compound; symmetry; method; remark; result; lab value
zinc-blende BP; -; revPBE+D3; -; "VRH shear modulus G 165.2 GPa; E_VRH 371.0 GPa; elastic stiffness constant C11 343.1 GPa; elastic stiffness constant C12 74.66 GPa; elastic stiffness constant C44 189.7 GPa; Poisson's ratio (Voigt–Reuss–Hill average) 0.123"; shear modulus 136 GPa, Young's modulus 362 GPa (polycrystal, nanoindentation), C11 315 GPa (293 K), C12 100 GPa (zincblende, 298 K, Brillouin scattering), C44 160 GPa (293 K), Poisson's ratio 0.19
ZnCd3Te4; P-43m; bond-order (force field); -; "VRH shear modulus G 18.13 GPa; E_VRH 47.20 GPa; CdTe–ZnTe mixing energy (F-43m endmembers as reference) 10.14 meV atom⁻¹; Poisson's ratio (Voigt–Reuss–Hill average) 0.302; speed of sound (longitudinal, polycrystalline) 3.298 km s⁻¹; polycrystalline shear wave velocity 1.756 km s⁻¹"; -
zinc-blende ZnO; -; DFT-PBE; -; "VRH shear modulus G 40.97 GPa; E_VRH 111.2 GPa; elastic stiffness constant C11 156.4 GPa; elastic stiffness constant C12 115.4 GPa; elastic stiffness constant C44 64.92 GPa"; "ZnO (hexagonal, P63mc): Young's modulus 122 GPa (293 K, polycrystal average from single-crystal data); ZnO (zincite, P63mc): shear modulus 46.3 GPa (298 K, isotropic average, constant electric field)"
PtNi3GeSi3; Pm; PET-OMat-S (machine-learned potential); -; "VRH shear modulus G 60.12 GPa; E_VRH 159.9 GPa"; -
PtAu; P4/mmm; PET-OMAD-S (machine-learned potential); -; "VRH shear modulus G 34.02 GPa; E_VRH 97.03 GPa; mixing energy relative to Pt and Au in the Fm-3m structure 72.85 meV atom⁻¹; Poisson's ratio (Voigt–Reuss–Hill average) 0.426; speed of sound (longitudinal, polycrystalline) 3.585 km s⁻¹; polycrystalline shear wave velocity 1.288 km s⁻¹"; -
Sr2HfSnO6; C2/m; DFT (LDA); -; "VRH shear modulus G 82.08 GPa; E_VRH 213.0 GPa; Poisson's ratio (Voigt–Reuss–Hill average) 0.297"; -
In2Ga2As3Sb; Pmm2; PET-MAD-S 1.6 (machine-learned potential); -; "VRH shear modulus G 30.06 GPa; E_VRH 76.16 GPa; Poisson's ratio (Voigt–Reuss–Hill average) 0.267; hardness (Vickers, empirical estimate) 4.539 GPa; speed of sound (longitudinal, polycrystalline) 4.149 km s⁻¹; polycrystalline shear wave velocity 2.340 km s⁻¹"; -
AuAlC2N4; C2/m; DFT-PBE; -; "VRH shear modulus G 42.39 GPa; E_VRH 109.7 GPa; Poisson's ratio (Voigt–Reuss–Hill average) 0.294; speed of sound (longitudinal, polycrystalline) 5.322 km s⁻¹; polycrystalline shear wave velocity 2.873 km s⁻¹"; -
HgZn4S5; R3m; Stillinger-Weber (force field); -; "VRH shear modulus G 23.96 GPa; E_VRH 65.37 GPa; elastic stiffness constant C11 112.5 GPa; elastic stiffness constant C12 60.94 GPa; elastic stiffness constant C13 63.37 GPa; elastic stiffness constant C33 122.2 GPa"; -
Pd2SeO; Fmmm; MACE-MPA-0 (machine-learned potential); -; "VRH shear modulus G 18.52 GPa; E_VRH 52.36 GPa; largest normal-mode wavenumber at the simulation cell's Brillouin-zone center 376.0 cm⁻¹; PdO–PdSe mixing energy (P42/mmc endmembers as reference) 177.6 meV atom⁻¹; Poisson's ratio (Voigt–Reuss–Hill average) 0.413; speed of sound (longitudinal, polycrystalline) 4.066 km s⁻¹"; -
La2LuAlO6; C2/m; SevenNet-0 (machine-learned potential); -; "VRH shear modulus G 54.74 GPa; E_VRH 146.9 GPa; largest normal-mode wavenumber at the simulation cell's Brillouin-zone center 679.7 cm⁻¹; Poisson's ratio (Voigt–Reuss–Hill average) 0.342; speed of sound (longitudinal, polycrystalline) 5.559 km s⁻¹; polycrystalline shear wave velocity 2.723 km s⁻¹"; -
Zn4Sn2SiGeO12; R3; MACE-MPA-0+D3(BJ) (machine-learned potential); -; "VRH shear modulus G 92.91 GPa; E_VRH 241.7 GPa; elastic stiffness constant C11 359.8 GPa; elastic stiffness constant C12 158.4 GPa; elastic stiffness constant C13 127.9 GPa; elastic stiffness constant C33 288.7 GPa"; -
Ag6AsPS8; Pm; MACE-MPA-0 (machine-learned potential); -; "VRH shear modulus G 12.26 GPa; E_VRH 33.79 GPa; largest normal-mode wavenumber at the simulation cell's Brillouin-zone center 459.7 cm⁻¹; Ag3PS4–Ag3AsS4 mixing energy (Pmn21 endmembers as reference) 0.348 meV atom⁻¹; Poisson's ratio (Voigt–Reuss–Hill average) 0.379; speed of sound (longitudinal, polycrystalline) 3.697 km s⁻¹"; -
Cu3InGa2S3Se3; P31m; PET-MAD-S 1.6 (machine-learned potential); -; "VRH shear modulus G 22.86 GPa; E_VRH 61.54 GPa; largest normal-mode wavenumber at the simulation cell's Brillouin-zone center 303.5 cm⁻¹; CuInSSe–CuGaSSe mixing energy (P3m1 endmembers as reference) -7.166 meV atom⁻¹; Poisson's ratio (Voigt–Reuss–Hill average) 0.346; speed of sound (longitudinal, polycrystalline) 4.386 km s⁻¹"; -
Hf2ZrSnO8; P1; DFT-PBEsol; -; "VRH shear modulus G 87.24 GPa; E_VRH 230.1 GPa; largest normal-mode wavenumber at the simulation cell's Brillouin-zone center 757.3 cm⁻¹; Poisson's ratio (Voigt–Reuss–Hill average) 0.319; speed of sound (longitudinal, polycrystalline) 6.284 km s⁻¹; polycrystalline shear wave velocity 3.242 km s⁻¹"; -
Cd2HgSe3; P3m1; DFT-PBEsol; doubtful: the k-mesh, or the interpolation on it, may be too coarse; "VRH shear modulus G 13.67 GPa; E_VRH 37.70 GPa; elastic stiffness constant C11 74.20 GPa; elastic stiffness constant C12 44.57 GPa; Poisson's ratio (Voigt–Reuss–Hill average) 0.379; speed of sound (longitudinal, polycrystalline) 3.292 km s⁻¹"; -
Hf5Al2C3; R-3m; SevenNet-l3i5 (machine-learned potential); -; "VRH shear modulus G 73.51 GPa; E_VRH 187.9 GPa; elastic stiffness constant C11 254.3 GPa; elastic stiffness constant C12 100.6 GPa; elastic stiffness constant C13 90.61 GPa; elastic stiffness constant C33 208.1 GPa"; -
Ti4PdPt3SnSi3; R3m; PET-OMAD-S (machine-learned potential); -; "VRH shear modulus G 64.24 GPa; E_VRH 169.8 GPa; largest normal-mode wavenumber at the simulation cell's Brillouin-zone center 357.5 cm⁻¹; Ti4PdPt3Sn4–Ti4PdPt3Si4 mixing energy (P-43m endmembers as reference) 17.15 meV atom⁻¹; Poisson's ratio (Voigt–Reuss–Hill average) 0.321; speed of sound (longitudinal, polycrystalline) 5.292 km s⁻¹"; -
InGa3PBi3; R3m; PET-OMAD-S (machine-learned potential); -; "VRH shear modulus G 17.69 GPa; E_VRH 46.89 GPa; elastic stiffness constant C11 72.06 GPa; elastic stiffness constant C12 33.84 GPa; elastic stiffness constant C13 29.52 GPa; elastic stiffness constant C33 73.35 GPa"; -
ZrSn3S8; C2/m; SevenNet-l3i5+D3(BJ) (machine-learned potential); -; "VRH shear modulus G 20.95 GPa; E_VRH 53.39 GPa; Poisson's ratio (Voigt–Reuss–Hill average) 0.274"; -
TaVN2; P-6m2; MACE-MPA-0 (machine-learned potential); -; "VRH shear modulus G 104.9 GPa; E_VRH 276.9 GPa; elastic stiffness constant C11 456.5 GPa; elastic stiffness constant C12 178.6 GPa; elastic stiffness constant C13 125.6 GPa; elastic stiffness constant C33 529.7 GPa"; -
Mg3Zn2CdO6; Pm; MACE-MPA-0 (machine-learned potential); -; "VRH shear modulus G 37.37 GPa; E_VRH 100.6 GPa; largest normal-mode wavenumber at the simulation cell's Brillouin-zone center 560.1 cm⁻¹; MgZnO2–MgCdO2 mixing energy (Pm endmembers as reference) 5.785 meV atom⁻¹; Poisson's ratio (Voigt–Reuss–Hill average) 0.345; speed of sound (longitudinal, polycrystalline) 6.002 km s⁻¹"; -
CdMgZn2O4; Pm; MACE-MPA-0 (machine-learned potential); -; "VRH shear modulus G 31.98 GPa; E_VRH 87.31 GPa; largest normal-mode wavenumber at the simulation cell's Brillouin-zone center 526.0 cm⁻¹; CdZn3O4–CdMg3O4 mixing energy (Pm endmembers as reference) -2.083 meV atom⁻¹; Poisson's ratio (Voigt–Reuss–Hill average) 0.365; speed of sound (longitudinal, polycrystalline) 5.413 km s⁻¹"; -
Sn3GeTe2Se2; Cm; PET-OMat-S (machine-learned potential); -; "VRH shear modulus G 14.02 GPa; E_VRH 35.61 GPa; largest normal-mode wavenumber at the simulation cell's Brillouin-zone center 169.8 cm⁻¹; Sn3GeTe4–Sn3GeSe4 mixing energy (R3m endmembers as reference) 9.571 meV atom⁻¹; Poisson's ratio (Voigt–Reuss–Hill average) 0.270; speed of sound (longitudinal, polycrystalline) 2.782 km s⁻¹"; -